DFT results

Formula, Symmetry, Functional, Result, experiment
SiO₂ (silicon dioxide), Pnma, HSE06 hybrid DFT, theoretical least direct gap 7.62 eV, "SiO2 (P42/mnm): optical gap 8.75 eV (single crystal, 290 K, optical absorption threshold)"
Fe₃IrO₆, R3̄, HSE06 hybrid DFT, theoretical least direct gap 2.12 eV, -
Sc₂Ge₂NF₁₃, P1̄, HSE06 hybrid DFT, theoretical least direct gap 3.25 eV; theoretical band gap with spin-orbit coupling 3.25 eV, -
Ga₂WN₄, P2₁, r2SCAN+rVV10, theoretical least direct gap 1.69 eV, -
T′-La2CuO4, I4/mmm, HSE06 hybrid DFT, theoretical least direct gap 2.63 eV; density 6.72 g/cm³; energy above competing phases -4 meV/atom, "La2CuO4 (Cmce): density 7.03 g/cm³ (single crystal, annealed in N2)"
Cd₂AlAsS₂, Pmn2₁, HSE06 hybrid DFT, theoretical least direct gap 1.92 eV, -
BaB₅O₇N, P2₁, r2SCAN meta-GGA, theoretical least direct gap 8.00 eV, -
zinc-blende GeC, F-43m, r2SCAN+rVV10, theoretical least direct gap 3.79 eV, -
HgCdZn2Te4, I-42m, HSE06 hybrid DFT, theoretical least direct gap 1.40 eV; theoretical band gap with spin-orbit coupling 1.10 eV, -
PbBi₂MgO₈, P4̄2₁m, HSE06 hybrid DFT, theoretical least direct gap 0.68 eV, -
chalcopyrite copper gallium selenide, -, HSE06 hybrid DFT, theoretical least direct gap 1.41 eV; theoretical band gap with spin-orbit coupling 1.34 eV, "band gap 1.68 eV (chalcopyrite, 300 K), band gap 1.65 eV (chalcopyrite, 298 K)"
CaY₂O₄, Fd3̄m, r2SCANh, theoretical least direct gap 5.77 eV; theoretical band gap with spin-orbit coupling 5.66 eV; density 4.25 g/cm³; energy above competing phases 58 meV/atom, -